Simulation summary

w-BN (P63mc), +1.5% shear strain between [1-100] and [0001] / GGA-PBEsol / bulk modulus: 386 GPa [measured: BN (P63mc): bulk modulus 375 GPa (synchrotron powder diffraction in a diamond anvil cell to 66 GPa)]
K4ZnP2 (R-3m, no. 166) / PET-OMAD-S (machine-learned potential) / bulk modulus: 18 GPa
TaIrNiAl (P4mm) / SevenNet-0 (machine-learned potential) (remark: doubtful: it relaxed to a cell whose proportions differ from the given one's by over 8%) / bulk modulus: 169 GPa
rock-salt CaO (Fm-3m), at 12 GPa / GGA-PBEsol / bulk modulus: 166 GPa [measured: CaO (lime, Fm-3m) at ambient pressure: bulk modulus 105.9 GPa (adiabatic, ultrasonic)]